First-principles data

Q: What does DFT (LDA) give for Ba2SrCaTi4O12 (I4/mmm) (-2% biaxial strain in the (110) plane)?
A: The unit-cell edge length a is 5.479 Å, the c is 15.20 Å, the density is 5.723 g/cm^3, the ⟨d_NN⟩ is 2.059 Å, the shortest Ti–X distance (X in the first shell) is 1.858 Å and the longest Ti bond length in the first coordination shell is 1.973 Å.

Task: estimate the DFT-PBE result for ordered Sn1.5Ge1.5As4 (No. 146) (under uniaxial strain of -2% in the [0001] direction).
Answer: unit-cell edge length a 12.77 Å, c 7.697 Å, density 5.382 g/cm^3, ⟨d_NN⟩ 2.543 Å, shortest Ge–X distance (X in the first shell) 2.486 Å and longest Ge bond length in the first coordination shell 2.547 Å

Q: What does DFT-PBEsol give for the lanthanum iron aluminum oxide La2FeAlO6 (No. 148) (biaxially strained by +1.6% in the (0001) plane)?
A: The unit-cell edge length a is 5.449 Å.

As measured, KMnP (P4/nmm) at ambient pressure has a = 4.235, c = 7.617 Å (diffraction).
Q: What does DFT-PBE give for the potassium manganese phosphide KMnP (No. 129) (at p = 2 GPa) (remark: not the ground state)?
A: The unit-cell edge length a is 3.747 Å, the c is 9.855 Å, the density is 3.001 g/cm^3, the ⟨d_NN⟩ is 2.585 Å, the shortest K–X distance (X in the first shell) is 3.207 Å and the longest K bond length in the first coordination shell is 3.747 Å.

Q: What does DFT-PBE give for HfZrTiSiO8 (No. 119) (biaxially strained by +2% in the (110) plane)?
A: The unit-cell edge length a is 6.734 Å, the c is 6.338 Å, the density is 5.478 g/cm^3, the ⟨d_NN⟩ is 1.803 Å, the shortest Si–X distance (X in the first shell) is 1.659 Å and the longest Si bond length in the first coordination shell is 1.659 Å.

Task: estimate the DFT-PBE result for YMnAs (Cmcm).
Answer: unit-cell edge length a 4.090 Å, unit-cell edge length b 7.505 Å and c 15.54 Å

Task: estimate the rVV10 result for AlB5N6 (No. 189).
Answer: unit-cell edge length a 4.546 Å, density 2.336 g/cm^3 and ⟨d_NN⟩ 1.493 Å

Q: What does DFT-PBEsol give for WGeSi (I4mm)?
A: The unit-cell edge length a is 3.253 Å, the c is 7.999 Å, the density is 11.17 g/cm^3, the ⟨d_NN⟩ is 2.625 Å, the shortest W–X distance (X in the first shell) is 2.629 Å and the longest W bond length in the first coordination shell is 2.726 Å.